r²SCAN gives zincblende GaN (under 12 GPa) a computed direct band gap of 2.485 eV. Experimentally, GaN (cubic, F-43m) at ambient pressure has a band gap of 3.3 eV. r²SCAN predicts that ZnGa₂GeN₄ (Pmm2, #25) (at the lattice parameters of ZnGa₂SnN₄) has a computed direct band gap of 0.538 eV. Measurements on unstrained ZnGa2GeN4 (alloy, P63mc) find a band gap of 3.02 eV. optB88-vdW gives Cu2ZnHfS4 (I-42m) a computed direct band gap of 1.170 eV. WC predicts that ordered Ga₀.₅Al₀.₅N (R3m, #160) ((0001) plane strained biaxially by -1%) has a computed direct band gap of 2.807 eV. HSE predicts that AgAlSiS₄ (I4̄, #82) has a computed direct band gap of 4.149 eV. HISS gives Cs₂KRbAu₄Se₄ (Imm2, #44) (under uniaxial strain of +1% in the [100] direction) a computed direct band gap of 3.166 eV. HSE predicts that Cd₃Zn₂Se₂Te₃ (Imm2, #44) ((010) plane strained biaxially by -2%) has a computed direct band gap of 1.400 eV, a ΔE vs. the undeformed cell of 6.003 meV atom⁻¹ and a half-trace of the in-plane stress tensor (compression negative) of -1.603 GPa. GGA-PBEsol gives ZnAl₂Se₄ (P4̄2m, #111) a computed direct band gap of 2.088 eV. When ZnAl2Se4 (I-4) is measured, the band gap is 3.52 eV (13 K, optical energy gap).